Relaxed structures from a DFT study of Cd on Nb's site in LiNbO3 (R3c)

They can include metastable forms and reference structures, such as a clean host or a free molecule. Learned potentials proposed many of the starting structures, and made any amorphous part.

A periodic cell (CdLi16Nb15O48, atomic moments summing to 2.5 μB), relaxed in r2SCAN with forces of up to 0.19 eV/Å left:
80
Lattice="-5.1376 -8.8986 0 -10.2753 0 0 -5.1376 -2.9662 -9.2559" pbc="T T T"
Li -17.961 -7.403 -9.251
Li -12.829 -7.42 -9.254
Li -10.285 -2.98 -9.246
Li -5.135 -2.966 -9.207
Nb -12.872 -10.389 -8.551
Nb -15.381 -5.942 -8.553
Nb -17.994 -10.358 -8.541
Nb -10.264 -5.935 -8.548
O -9.401 -10.431 -7.794
O -14.611 -4.458 -7.761
O -6.841 -2.931 -7.792
O -14.568 -10.567 -7.676
O -17.271 -8.816 -7.665
O -14.403 -7.335 -7.669
O -9.27 -7.28 -7.654
O -11.944 -6.158 -7.677
O -6.795 -6.106 -7.681
O -9.627 -4.388 -7.654
O -12.155 -8.891 -7.628
O -11.922 -2.842 -7.609
Li -12.824 -4.499 -6.971
Li -15.409 -8.901 -6.929
Li -10.264 -8.896 -6.932
Li -7.722 -4.462 -6.945
Cd -5.177 -2.97 -6.337
Nb -12.864 -7.41 -6.238
Nb -7.667 -7.422 -6.247
Nb -10.287 -2.938 -6.238
O -11.11 -10.08 -5.398
O -13.528 -5.853 -5.375
O -8.359 -5.852 -5.363
O -6.292 -4.59 -5.387
O -11.331 -4.307 -5.359
O -16.091 -10.3 -5.341
O -13.839 -8.772 -5.334
O -8.685 -8.735 -5.347
O -16.29 -7.594 -5.33
O -11.178 -7.584 -5.332
O -8.647 -3.141 -5.324
O -13.613 -2.987 -5.225
Li -7.644 -10.25 -4.585
Li -15.391 -5.954 -4.601
Li -10.255 -5.923 -4.598
Li -7.742 -1.484 -4.602
Nb -15.395 -8.892 -3.907
Nb -10.28 -8.883 -3.897
Nb -12.804 -4.49 -3.873
Nb -7.717 -4.454 -3.873
O -9.559 -7.337 -3.052
O -9.434 -4.638 -3.066
O -4.269 -4.606 -3.106
O -6.974 -2.893 -3.095
O -4.15 -1.422 -3.128
O -11.935 -9.051 -2.981
O -6.812 -9.094 -3.045
O -14.72 -7.345 -3.036
O -11.853 -5.881 -3.035
O -6.745 -5.814 -2.975
O -12.131 -2.957 -2.98
O -9.268 -1.366 -3.035
Li -12.845 -7.426 -2.26
Li -7.706 -7.428 -2.302
Li -10.248 -2.985 -2.288
Li -5.128 -2.975 -2.293
Nb -10.269 -5.953 -1.591
Nb -5.141 -5.94 -1.596
Nb -7.7 -1.474 -1.595
Nb -2.552 -1.492 -1.604
O -8.431 -8.849 -0.786
O -13.706 -6.079 -0.77
O -8.683 -2.885 -0.777
O -13.526 -8.847 -0.729
O -11.255 -7.317 -0.725
O -6.122 -7.294 -0.722
O -8.587 -6.109 -0.737
O -10.954 -4.405 -0.744
O -5.811 -4.387 -0.728
O -3.568 -2.846 -0.729
O -11.168 -1.665 -0.729
O -6.027 -1.668 -0.72

A periodic cell (CdLi38Nb37O114, charge -3), relaxed in r2SCAN:
190
Lattice="7.7065 10.3818 4.6279 12.8441 -1.4831 -4.6279 -5.1376 11.8649 -4.6279" pbc="T T T"
Li 7.706 10.382 -9.135
O 8.472 8.886 -7.768
O 6.027 10.468 -7.768
O 8.619 11.793 -7.768
Li 5.202 8.898 -6.915
Li 10.244 8.955 -6.914
Li 7.674 13.295 -6.915
Nb 10.266 5.941 -6.242
Nb 2.582 10.386 -6.242
Cd 7.706 10.383 -6.208
Nb 10.273 14.819 -6.242
O 12.165 3.012 -5.37
O 9.269 4.568 -5.369
O 6.781 5.744 -5.371
O 11.943 5.74 -5.37
O 1.569 9.036 -5.369
O -0.905 10.207 -5.371
O 1.891 11.938 -5.369
O 12.188 11.9 -5.37
O 4.153 13.504 -5.37
O 11.962 14.642 -5.37
O 9.61 16.372 -5.369
O 11.862 17.929 -5.37
O 4.349 7.411 -5.328
O 9.599 7.447 -5.333
O 6.553 8.791 -5.304
O 11.96 8.961 -5.328
O 4.22 10.212 -5.334
O 9.661 10.179 -5.304
O 6.905 12.179 -5.304
O 9.303 13.488 -5.333
O 6.813 14.777 -5.328
Li 10.284 2.975 -4.607
Li 2.551 7.448 -4.586
Li 7.698 7.388 -4.635
Li 12.826 7.385 -4.586
Li 0.003 11.854 -4.607
Li 5.118 11.887 -4.635
Li 10.304 11.872 -4.635
Li 7.743 16.314 -4.586
Li 12.832 16.318 -4.607
Nb 5.238 8.885 -3.957
Nb 10.237 8.993 -3.957
Nb 7.644 13.269 -3.957
Nb 10.268 -0.001 -3.917
Nb 7.698 4.454 -3.936
Nb 12.887 4.451 -3.95
Nb -0.021 8.861 -3.95
Nb 12.844 13.339 -3.936
Nb -2.568 13.355 -3.917
Nb 2.576 13.354 -3.936
Nb 10.252 17.835 -3.95
Nb 15.418 17.793 -3.917
O 8.569 -0.155 -3.055
O 3.568 3.072 -3.055
O 8.686 3.105 -3.057
O 13.849 3.074 -3.055
O 6.017 4.276 -3.057
O 11.181 4.276 -3.076
O 8.376 6.004 -3.061
O 13.557 5.979 -3.052
O 0.967 7.518 -3.052
O 11.338 7.53 -3.056
O -1.694 8.718 -3.055
O 3.421 8.665 -3.055
O 0.681 10.428 -3.077
O 16.108 10.455 -3.056
O 3.58 11.993 -3.061
O 13.84 11.973 -3.057
O 0.915 13.174 -3.057
O 11.164 13.152 -3.06
O -1.852 14.904 -3.056
O 3.263 14.899 -3.058
O 13.519 14.869 -3.057
O 8.362 14.954 -3.056
O 11.259 16.446 -3.077
O 16.402 16.399 -3.055
O 3.444 17.622 -3.056
O 8.595 17.652 -3.052
O 10.965 19.357 -3.056
O 5.844 1.544 -3.045
O 10.953 1.564 -3.048
O 3.251 5.941 -3.014
O 8.581 8.725 -3.041
O 13.781 8.746 -3.013
O 5.833 10.454 -3.042
O -1.554 11.981 -3.048
O 8.706 11.97 -3.042
O 16.292 13.19 -3.044
O 0.984 16.415 -3.045
O 6.088 16.462 -3.013
O 13.721 17.603 -3.048
O 6.082 7.503 -2.943
O 11.013 10.415 -2.943
O 6.026 13.231 -2.942
Li 10.284 5.958 -2.358
Li 2.587 10.362 -2.358
Li 10.25 14.827 -2.358
Li 7.727 1.5 -2.306
Li 0.019 5.926 -2.297
Li 5.126 5.913 -2.277
Li 15.41 5.953 -2.297
Li 7.707 10.382 -2.296
Li 12.867 10.382 -2.277
Li 0.004 14.806 -2.306
Li 15.389 14.841 -2.306
Li 5.126 14.851 -2.277
Li 7.691 19.269 -2.297
Nb 0.018 2.96 -1.607
Nb 5.145 2.964 -1.614
Nb 10.317 2.993 -1.616
Nb 7.698 7.416 -1.608
Nb 12.78 7.421 -1.644
Nb 17.979 7.434 -1.607
Nb 2.606 7.47 -1.644
Nb 0.003 11.816 -1.617
Nb 5.143 11.873 -1.608
Nb 10.28 11.857 -1.608
Nb 15.412 11.872 -1.614
Nb 2.563 16.31 -1.614
Nb 7.735 16.256 -1.644
Nb 12.8 16.337 -1.617
Nb 5.124 20.752 -1.607
O 4.171 1.595 -0.756
O 1.715 2.802 -0.775
O 9.575 4.539 -0.758
O 1.563 6.066 -0.758
O 14.518 7.22 -0.759
O 17.268 8.984 -0.774
O 1.713 11.685 -0.76
O 17.085 11.714 -0.757
O 11.833 14.923 -0.758
O 1.865 17.838 -0.756
O 7.04 17.863 -0.758
O 4.138 19.361 -0.775
O 1.895 0.058 -0.741
O 6.824 2.806 -0.738
O 4.464 4.512 -0.737
O 6.738 6.042 -0.703
O 11.858 6.046 -0.716
O 4.245 7.23 -0.714
O 9.387 7.259 -0.744
O 1.877 8.956 -0.715
O 7.022 8.96 -0.721
O 12.168 8.96 -0.713
O 4.163 10.489 -0.743
O 9.282 10.5 -0.722
O 14.412 10.509 -0.737
O 19.555 10.511 -0.741
O 6.819 11.688 -0.722
O 11.95 11.714 -0.704
O 4.433 13.391 -0.703
O 9.572 13.399 -0.744
O 14.711 13.406 -0.737
O 1.587 14.936 -0.738
O 6.709 14.957 -0.714
O 4.245 16.126 -0.738
O 9.387 16.146 -0.716
O 1.672 20.58 -0.742
Li 7.718 4.449 0.007
Li 2.579 4.471 -0.018
Li 5.136 8.896 0.013
Li 10.279 8.899 0.012
Li 15.389 8.898 -0.018
Li 2.562 13.339 0.006
Li 7.704 13.352 0.012
Li 12.839 13.36 0.007
Li 5.151 17.777 -0.018
Nb 5.142 5.932 0.716
Nb 10.263 5.933 0.695
Nb 2.575 10.393 0.695
Nb 7.706 10.382 0.708
Nb 12.842 10.386 0.716
Nb 5.134 14.828 0.716
Nb 10.281 14.821 0.695
O 3.467 5.772 1.583
O 5.832 7.478 1.578
O 10.949 7.489 1.56
O 3.58 9.022 1.56
O 8.689 9.014 1.582
O 13.82 9.016 1.582
O 6.031 10.218 1.582
O 11.16 10.212 1.579
O 8.401 11.917 1.582
O 6.129 13.459 1.579
O 8.591 14.637 1.561
O 5.833 16.36 1.582
Li 7.701 7.407 2.337
Li 5.133 11.875 2.337
Li 10.286 11.865 2.337

A periodic cell (CdLi38Nb37O114, charge -1, atomic moments summing to 1.7 μB), relaxed in r2SCAN:
190
Lattice="7.7065 10.3818 4.6279 12.8441 -1.4831 -4.6279 -5.1376 11.8649 -4.6279" pbc="T T T"
Li 7.708 10.389 -9.185
O 8.48 8.897 -7.756
O 6.042 10.456 -7.76
O 8.604 11.785 -7.766
Li 5.18 8.898 -6.92
Li 10.264 8.929 -6.911
Li 7.694 13.311 -6.919
Cd 7.707 10.381 -6.276
Nb 10.269 5.941 -6.228
Nb 2.581 10.383 -6.228
Nb 10.272 14.822 -6.228
O 12.165 3.021 -5.358
O 9.285 4.564 -5.354
O 6.815 5.75 -5.352
O 11.95 5.748 -5.355
O 6.583 8.816 -5.366
O 1.573 9.023 -5.357
O -0.896 10.203 -5.356
O 9.614 10.198 -5.354
O 1.88 11.924 -5.355
O 12.165 11.926 -5.354
O 6.914 12.138 -5.366
O 4.14 13.47 -5.354
O 11.956 14.658 -5.353
O 9.599 16.374 -5.357
O 11.853 17.922 -5.358
O 4.441 7.461 -5.338
O 9.588 7.455 -5.327
O 11.869 9.012 -5.341
O 4.231 10.219 -5.323
O 9.302 13.474 -5.327
O 6.81 14.673 -5.335
Li 10.28 2.964 -4.616
Li 2.563 7.424 -4.605
Li 7.709 7.402 -4.619
Li 12.841 7.406 -4.605
Li -0.002 11.864 -4.616
Li 5.127 11.873 -4.62
Li 10.287 11.878 -4.625
Li 7.719 16.319 -4.606
Li 12.847 16.32 -4.615
Nb 10.265 -0.009 -3.922
Nb 7.711 4.448 -3.919
Nb 12.852 4.445 -3.919
Nb -0.005 8.895 -3.919
Nb 5.159 8.905 -3.898
Nb 10.259 8.918 -3.901
Nb 2.567 13.345 -3.919
Nb 7.703 13.328 -3.898
Nb -2.569 13.361 -3.922
Nb 12.844 13.351 -3.92
Nb 10.277 17.806 -3.919
Nb 15.429 17.793 -3.921
O 3.567 3.089 -3.053
O 16.095 10.441 -3.053
O 3.462 17.613 -3.054
O 8.576 -0.173 -3.047
O 5.83 1.543 -3.046
O 10.954 1.538 -3.045
O 8.698 3.083 -3.043
O 13.837 3.082 -3.035
O 6.033 4.274 -3.046
O 11.172 4.266 -3.043
O 3.252 5.982 -3.039
O 8.391 5.992 -3.039
O 13.54 5.982 -3.042
O 0.982 7.53 -3.042
O 6.106 7.524 -2.985
O 11.293 7.527 -3.048
O -1.678 8.721 -3.036
O 3.441 8.704 -3.048
O 8.58 8.739 -3.047
O 13.745 8.721 -3.04
O 0.681 10.438 -3.043
O 5.852 10.446 -3.049
O 10.986 10.422 -2.982
O -1.573 11.992 -3.044
O 3.566 11.984 -3.04
O 8.69 11.957 -3.048
O 13.833 11.985 -3.045
O 0.891 13.171 -3.044
O 6.033 13.196 -2.985
O 11.166 13.166 -3.041
O 16.301 13.173 -3.047
O -1.867 14.905 -3.046
O 3.256 14.884 -3.045
O 8.391 14.914 -3.046
O 13.533 14.888 -3.043
O 0.992 16.427 -3.046
O 6.127 16.439 -3.04
O 11.27 16.44 -3.042
O 16.413 16.409 -3.047
O 8.6 17.631 -3.043
O 13.742 17.611 -3.047
O 10.965 19.339 -3.035
Li 7.706 1.483 -2.299
Li 0.001 5.93 -2.297
Li 5.131 5.921 -2.288
Li 10.283 5.935 -2.309
Li 15.416 5.934 -2.296
Li 2.569 10.376 -2.308
Li 7.71 10.381 -2.276
Li 12.86 10.38 -2.287
Li 0.002 14.832 -2.299
Li 5.134 14.843 -2.288
Li 10.274 14.835 -2.308
Li 15.415 14.828 -2.299
Li 7.707 19.281 -2.297
Nb 0.007 2.962 -1.603
Nb 5.14 2.966 -1.608
Nb 10.28 2.959 -1.606
Nb 2.573 7.422 -1.612
Nb 7.699 7.407 -1.599
Nb 12.836 7.416 -1.614
Nb 17.986 7.423 -1.602
Nb -0.008 11.864 -1.606
Nb 5.136 11.877 -1.599
Nb 10.289 11.861 -1.6
Nb 15.413 11.866 -1.608
Nb 2.569 16.313 -1.608
Nb 7.712 16.308 -1.612
Nb 12.85 16.322 -1.607
Nb 5.132 20.761 -1.603
O 4.158 1.599 -0.75
O 1.701 2.806 -0.762
O 17.273 8.968 -0.762
O 1.877 17.847 -0.751
O 4.149 19.371 -0.762
O 1.892 0.06 -0.742
O 6.818 2.79 -0.728
O 4.458 4.511 -0.732
O 9.592 4.506 -0.738
O 6.723 6.045 -0.716
O 11.854 6.047 -0.732
O 1.576 6.052 -0.732
O 4.243 7.234 -0.723
O 9.387 7.242 -0.735
O 14.521 7.236 -0.731
O 1.879 8.957 -0.732
O 7.025 8.956 -0.723
O 12.166 8.957 -0.724
O 4.148 10.496 -0.737
O 9.283 10.504 -0.723
O 14.416 10.503 -0.733
O 19.554 10.507 -0.742
O 1.676 11.689 -0.737
O 6.813 11.686 -0.721
O 11.954 11.7 -0.714
O 17.087 11.699 -0.748
O 4.444 13.402 -0.717
O 9.587 13.408 -0.737
O 14.728 13.408 -0.73
O 1.576 14.947 -0.73
O 6.713 14.955 -0.725
O 11.854 14.951 -0.739
O 4.248 16.132 -0.732
O 9.388 16.143 -0.73
O 7.024 17.856 -0.732
O 1.677 20.581 -0.738
Li 7.712 4.443 0.015
Li 2.576 4.456 0.012
Li 5.139 8.897 0.015
Li 10.279 8.9 0.014
Li 15.406 8.9 0.011
Li 2.562 13.348 0.015
Li 7.707 13.35 0.014
Li 12.849 13.356 0.015
Li 5.142 17.79 0.012
Nb 5.134 5.93 0.716
Nb 10.278 5.933 0.703
Nb 2.57 10.379 0.703
Nb 7.708 10.382 0.715
Nb 12.85 10.379 0.715
Nb 5.14 14.837 0.715
Nb 10.275 14.832 0.702
O 3.46 5.76 1.587
O 5.822 7.473 1.581
O 10.965 7.475 1.574
O 3.563 9.013 1.574
O 8.698 9.013 1.582
O 13.834 9.013 1.588
O 6.028 10.207 1.582
O 11.169 10.201 1.58
O 8.398 11.923 1.582
O 6.133 13.469 1.58
O 8.595 14.655 1.573
O 5.83 16.37 1.587
Li 7.706 7.408 2.322
Li 5.136 11.87 2.321
Li 10.284 11.866 2.321

A periodic cell (CdLi38Nb37O114, charge +1), relaxed in r2SCAN with forces of up to 0.18 eV/Å left:
190
Lattice="7.7065 10.3818 4.6279 12.8441 -1.4831 -4.6279 -5.1376 11.8649 -4.6279" pbc="T T T"
O 8.586 8.84 -7.828
O 5.954 10.385 -7.817
O 8.611 11.769 -7.683
Li 10.38 8.814 -7.126
Li 7.758 13.387 -7.064
Li 5.139 8.856 -6.896
Cd 7.658 10.209 -6.466
Nb 10.267 5.939 -6.26
Nb 2.596 10.376 -6.218
Nb 10.285 14.84 -6.223
O 12.167 3.025 -5.368
O 9.278 4.595 -5.352
O 9.559 7.583 -5.406
O 1.56 9.019 -5.354
O 11.715 9.086 -5.353
O 12.134 11.943 -5.362
O 6.808 14.705 -5.416
O 9.596 16.399 -5.358
O 6.808 5.74 -5.334
O 11.906 5.805 -5.326
O 4.379 7.41 -5.326
O 6.592 8.826 -5.26
O -0.907 10.207 -5.342
O 4.232 10.203 -5.313
O 1.88 11.913 -5.346
O 4.176 13.442 -5.334
O 9.252 13.528 -5.296
O 11.948 14.656 -5.334
O 11.856 17.917 -5.346
O 7.273 11.795 -4.947
Li 10.292 3.006 -4.707
Li 2.564 7.435 -4.578
Li 7.7 7.407 -4.615
Li 12.898 7.41 -4.643
Li -0.023 11.852 -4.622
Li 12.852 16.313 -4.618
Li 7.742 16.48 -4.64
Li 5.071 11.794 -4.474
Li 10.359 12.079 -4.55
O 8.337 11.131 -4.199
Nb 7.654 4.479 -3.959
Nb 7.542 13.714 -3.993
Nb 10.253 -0.026 -3.93
Nb 12.868 4.459 -3.941
Nb 10.307 8.715 -3.865
Nb 5.239 8.85 -3.932
Nb 0.029 8.892 -3.922
Nb 2.551 13.337 -3.921
Nb -2.592 13.366 -3.911
Nb 12.874 13.35 -3.908
Nb 10.307 17.785 -3.899
Nb 15.419 17.761 -3.942
O 10.79 10.455 -3.166
O 8.55 -0.192 -3.053
O 5.808 1.515 -3.051
O 8.675 3.04 -3.07
O 3.568 3.05 -3.058
O 11.169 4.225 -3.08
O 3.426 8.647 -3.054
O -1.669 8.673 -3.066
O 8.59 8.656 -3.059
O 13.686 8.696 -3.066
O 8.56 12.029 -3.066
O 11.161 13.132 -3.06
O 6.179 16.392 -3.073
O 16.403 16.388 -3.055
O 10.996 1.457 -2.959
O 13.848 3.108 -3.04
O 6.028 4.257 -3.04
O 3.245 5.915 -2.999
O 8.403 5.947 -3.025
O 13.524 5.998 -3.023
O 11.245 7.437 -2.982
O 0.975 7.512 -3.05
O 0.66 10.428 -3.007
O 5.78 10.431 -2.992
O 16.071 10.434 -3.049
O -1.602 11.984 -3.028
O 3.557 11.988 -3.03
O 13.819 11.962 -3.035
O 0.876 13.162 -3.032
O 16.299 13.165 -3.035
O 6.001 13.255 -3.01
O -1.885 14.899 -3.018
O 3.243 14.877 -3.05
O 8.493 14.936 -2.987
O 13.543 14.872 -3.026
O 0.987 16.406 -3.025
O 11.289 16.404 -3.04
O 3.479 17.58 -3.043
O 8.62 17.616 -3.034
O 13.751 17.601 -3.017
O 10.97 19.319 -3.009
O 6.103 7.465 -2.939
Li 7.638 1.43 -2.326
Li 0.036 5.912 -2.303
Li 5.114 5.892 -2.253
Li 15.431 5.905 -2.303
Li 2.578 10.346 -2.333
Li 12.85 10.352 -2.332
Li -0.013 14.833 -2.299
Li 10.33 14.784 -2.277
Li 15.419 14.814 -2.315
Li 7.708 19.276 -2.289
Li 10.287 5.842 -2.234
Li 7.634 10.282 -2.238
Li 5.099 14.868 -2.243
Nb 10.13 2.945 -1.733
Nb 5.122 2.94 -1.6
Nb 0.003 2.959 -1.611
Nb 7.7 7.369 -1.58
Nb 12.907 7.41 -1.572
Nb 17.981 7.417 -1.604
Nb 2.609 7.453 -1.638
Nb 10.336 11.815 -1.599
Nb 15.409 11.843 -1.596
Nb -0.024 11.891 -1.608
Nb 5.127 11.86 -1.579
Nb 2.566 16.291 -1.604
Nb 7.714 16.346 -1.561
Nb 12.817 16.321 -1.599
Nb 5.129 20.751 -1.597
O 12.147 8.958 -0.763
O 17.261 8.975 -0.799
O 9.277 10.479 -0.765
O 9.571 13.351 -0.794
O 4.14 19.345 -0.802
O 1.885 0.058 -0.746
O 4.152 1.586 -0.727
O 1.686 2.801 -0.739
O 6.824 2.76 -0.746
O 4.46 4.488 -0.721
O 9.621 4.479 -0.75
O 6.74 6.006 -0.685
O 1.538 6.084 -0.748
O 11.866 6.065 -0.723
O 4.245 7.21 -0.707
O 9.397 7.192 -0.716
O 14.55 7.26 -0.685
O 7.034 8.935 -0.734
O 1.881 8.965 -0.731
O 4.122 10.512 -0.703
O 14.415 10.477 -0.726
O 19.551 10.506 -0.733
O 1.622 11.681 -0.706
O 6.811 11.68 -0.728
O 11.975 11.663 -0.745
O 17.082 11.704 -0.731
O 4.442 13.407 -0.708
O 14.72 13.394 -0.729
O 1.573 14.926 -0.717
O 11.844 14.914 -0.746
O 6.722 14.967 -0.716
O 4.249 16.121 -0.73
O 9.387 16.142 -0.697
O 1.87 17.828 -0.749
O 7.002 17.872 -0.733
O 1.673 20.568 -0.743
Li 7.713 4.419 0.035
Li 2.559 4.483 -0.016
Li 5.145 8.882 0.013
Li 10.272 8.869 0.02
Li 15.433 8.911 0.035
Li 2.565 13.327 0.029
Li 7.708 13.341 0.005
Li 12.844 13.324 0.024
Li 5.133 17.796 -0.001
Nb 5.141 5.915 0.727
Nb 10.292 5.917 0.722
Nb 12.853 10.331 0.726
Nb 2.558 10.364 0.713
Nb 7.715 10.366 0.708
Nb 5.128 14.823 0.725
Nb 10.28 14.808 0.702
O 3.461 5.752 1.596
O 10.978 7.445 1.586
O 5.817 7.461 1.587
O 3.538 9.002 1.586
O 8.707 9 1.566
O 13.822 8.981 1.597
O 6.031 10.182 1.566
O 11.159 10.174 1.565
O 8.393 11.902 1.587
O 6.121 13.458 1.585
O 8.592 14.611 1.552
O 5.818 16.362 1.631
Li 7.716 7.396 2.313
Li 5.132 11.844 2.317
Li 10.273 11.835 2.325
Li 7.705 10.37 4.573

A periodic cell (CdLi38Nb37O114, charge +3, atomic moments summing to 1.7 μB), relaxed in r2SCAN with forces of up to 0.12 eV/Å left:
190
Lattice="7.7065 10.3818 4.6279 12.8441 -1.4831 -4.6279 -5.1376 11.8649 -4.6279" pbc="T T T"
O 8.637 8.827 -7.838
O 5.933 10.397 -7.809
O 8.591 11.779 -7.708
Li 7.734 13.404 -7.244
Li 10.407 8.813 -7.104
Li 5.058 8.889 -6.952
Cd 7.676 10.204 -6.56
Nb 10.259 5.939 -6.261
Nb 2.587 10.383 -6.209
Nb 10.26 14.85 -6.239
O 12.157 3.032 -5.362
O 9.567 7.579 -5.397
O 12.155 11.962 -5.352
O 6.784 14.814 -5.421
O 9.275 4.603 -5.346
O 6.819 5.748 -5.336
O 11.913 5.799 -5.335
O 4.467 7.489 -5.341
O 6.688 8.772 -5.259
O 1.571 9.018 -5.338
O 11.695 9.108 -5.345
O -0.907 10.207 -5.335
O 4.26 10.188 -5.335
O 1.882 11.916 -5.333
O 4.165 13.453 -5.324
O 9.186 13.472 -5.314
O 11.898 14.652 -5.322
O 9.574 16.381 -5.341
O 11.837 17.923 -5.342
O 7.311 11.662 -4.892
Li 10.278 3.007 -4.725
Li 7.726 16.546 -4.652
Li 7.753 7.332 -4.554
Li 2.54 7.407 -4.594
Li 12.887 7.419 -4.64
Li -0.024 11.855 -4.628
Li 10.441 12.121 -4.561
Li 12.827 16.322 -4.646
Li 4.959 11.814 -4.474
O 8.24 11.109 -4.056
Nb 7.561 13.801 -4.065
Nb 7.64 4.469 -3.96
Nb 15.433 17.764 -3.95
Nb 10.232 -0.011 -3.926
Nb 12.81 4.472 -3.919
Nb 10.299 8.729 -3.869
Nb 0.026 8.902 -3.912
Nb -2.59 13.362 -3.925
Nb 2.529 13.36 -3.911
Nb 12.883 13.363 -3.907
Nb 10.291 17.797 -3.896
Nb 5.079 8.835 -3.845
O 10.754 10.481 -3.176
O 8.652 3.037 -3.067
O 3.56 3.076 -3.053
O 11.122 4.248 -3.08
O -1.666 8.673 -3.059
O 8.541 8.677 -3.098
O 13.683 8.703 -3.069
O 16.064 10.444 -3.05
O 8.551 12.048 -3.09
O 11.148 13.141 -3.056
O 6.047 13.198 -3.091
O 16.297 13.157 -3.052
O 6.166 16.402 -3.071
O 16.409 16.384 -3.061
O 8.541 -0.179 -3.043
O 5.8 1.526 -3.038
O 13.822 3.124 -3.038
O 6.017 4.265 -3.037
O 3.233 5.969 -3.025
O 8.373 5.965 -3.032
O 13.502 6.002 -3.02
O 0.976 7.518 -3.036
O 11.229 7.455 -2.978
O 3.386 8.711 -3.027
O 0.646 10.443 -2.997
O 5.801 10.408 -3.042
O -1.613 11.997 -3.014
O 3.559 11.995 -3.039
O 13.809 11.982 -3.026
O 0.863 13.174 -3.022
O -1.912 14.899 -3.015
O 3.235 14.885 -3.036
O 13.539 14.912 -3.033
O 8.483 14.951 -2.992
O 0.971 16.42 -3.019
O 11.296 16.439 -3.024
O 3.461 17.593 -3.043
O 8.602 17.623 -3.032
O 13.786 17.671 -2.974
O 10.942 19.335 -3.016
O 10.977 1.472 -2.943
O 6.055 7.493 -2.939
Li 7.619 1.43 -2.316
Li 0.001 5.917 -2.306
Li 15.414 5.921 -2.301
Li 2.532 10.391 -2.283
Li 12.867 10.355 -2.328
Li -0.03 14.844 -2.297
Li 10.33 14.811 -2.263
Li 15.434 14.81 -2.326
Li 5.105 14.861 -2.258
Li 7.703 19.284 -2.288
Li 5.087 5.894 -2.248
Li 10.262 5.868 -2.225
Li 7.578 10.192 -2.118
Nb 10.088 2.96 -1.725
Nb -0.009 2.969 -1.616
Nb 5.11 2.952 -1.593
Nb 2.544 7.402 -1.584
Nb 7.685 7.358 -1.573
Nb 12.897 7.43 -1.572
Nb 17.972 7.426 -1.596
Nb 10.368 11.825 -1.573
Nb 15.41 11.848 -1.594
Nb -0.026 11.9 -1.603
Nb 5.122 11.864 -1.6
Nb 2.565 16.316 -1.601
Nb 12.846 16.316 -1.614
Nb 7.699 16.365 -1.557
Nb 5.133 20.757 -1.601
O 1.884 0.065 -0.755
O 12.146 8.984 -0.766
O 17.253 8.985 -0.795
O 9.269 10.493 -0.779
O 6.819 11.663 -0.767
O 9.587 13.367 -0.79
O 4.136 19.349 -0.815
O 4.142 1.593 -0.723
O 1.67 2.803 -0.741
O 6.813 2.768 -0.733
O 4.44 4.496 -0.716
O 9.584 4.496 -0.745
O 6.711 6.013 -0.685
O 1.535 6.053 -0.721
O 11.832 6.095 -0.728
O 4.217 7.215 -0.707
O 9.374 7.213 -0.719
O 14.535 7.256 -0.69
O 7.022 8.925 -0.723
O 1.872 8.962 -0.724
O 4.126 10.518 -0.719
O 14.417 10.491 -0.718
O 19.538 10.523 -0.732
O 1.627 11.682 -0.714
O 11.994 11.687 -0.726
O 17.081 11.719 -0.728
O 4.463 13.411 -0.743
O 14.718 13.409 -0.737
O 1.559 14.953 -0.705
O 6.713 14.97 -0.733
O 11.855 14.962 -0.731
O 4.243 16.128 -0.728
O 9.382 16.144 -0.711
O 1.855 17.841 -0.739
O 6.995 17.883 -0.722
O 1.667 20.577 -0.739
Li 7.694 4.433 0.045
Li 2.539 4.458 0.004
Li 5.132 8.88 0.026
Li 10.268 8.885 0.022
Li 15.427 8.911 0.032
Li 2.573 13.339 0.023
Li 7.702 13.339 -0.019
Li 12.846 13.343 0.045
Li 5.126 17.805 0
Nb 5.122 5.92 0.733
Nb 10.28 5.926 0.725
Nb 12.86 10.337 0.74
Nb 2.557 10.369 0.716
Nb 7.707 10.377 0.718
Nb 5.134 14.833 0.72
Nb 10.264 14.825 0.709
O 3.437 5.746 1.621
O 5.797 7.466 1.589
O 10.969 7.456 1.582
O 3.536 9.012 1.585
O 8.705 9.014 1.563
O 13.824 8.986 1.614
O 6.026 10.192 1.573
O 11.161 10.182 1.565
O 8.387 11.917 1.578
O 6.122 13.459 1.568
O 8.584 14.638 1.556
O 5.816 16.362 1.629
Li 7.704 7.416 2.301
Li 10.265 11.844 2.315
Li 5.128 11.853 2.313
Li 7.697 10.396 4.491
